Computed values

Crystal & Symmetry & experimental value & Functional & E$_{f}$ [eV atom⁻¹] \\
\hline
Ge4 S1 Se3 & Pm & - & HSE06 & -0.21 \\
Ca1 Hg7 Se32 Zn24 & Cm & - & HSEsol & -0.77 \\
B8 C31 Cu8 N32 Os1 & P1 & - & r2SCAN & 0.26 \\
BaGe2P2 & P42mc & - & r2SCAN & -0.63 \\
C6 F26 Ir1 O6 Ru1 Sb4 & P1 & - & r2SCAN+rVV10 & -1.90 \\
Mn9 O16 Zn3 & P$\bar{4}$m2 & - & r2SCAN & -2.01 \\
Bi1 Cu1 Se1 & Pnma & - & r2SCAN+rVV10 & -0.11 \\
Ir1 Li4 O4 & I4/m & - & r2SCAN & -1.68 \\
As1 Se1 Y2 & P4/mmm & - & r2SCAN & -1.97 \\
Hg1 Pd3 & I4/mmm & - & r2SCAN & -0.17 \\
Ag1 Al1 Pr1 & Imm2 & - & r2SCAN & -0.43 \\
Au3 Hg1 Sr2 & Cm & - & r2SCAN+rVV10 & -0.71 \\
Ru2 Sn3 & I$\bar{4}$2m & - & r2SCAN & 0.03 \\
TiMoS3 & P21/m & - & r2SCAN & -1.23 \\
Al5 La2 Rh3 & Ibam & - & r2SCAN & -0.85 \\
Ca2 Ge3 Ni4 P1 & P4mm & - & r2SCAN & -0.66 \\
Ge1 O2 Sc2 & I4/mmm & - & r2SCAN+rVV10 & -2.60 \\
AgZn3InS5 & P1 & - & HSE06 & -0.79 \\
Y7Bi4 & C2/m & - & r2SCAN+rVV10 & -0.82 \\
Mg7 O32 Sn1 Zn24 & P1 & - & r2SCANh & -1.90 \\
Dy4 O14 Sn1 Ti3 & R$\bar{3}$m & - & r2SCAN & -3.46 \\
Al1 La1 Pt1 & Pnma & - & r2SCAN & -1.13 \\
Ge1 Ir1 & Pnma & formation enthalpy = -66.21 kJ/mol (direct synthesis calorimetry) & r2SCAN & -0.34 \\
B2 Ba1 Rh2 & I4/mmm & - & r2SCAN & -0.58 \\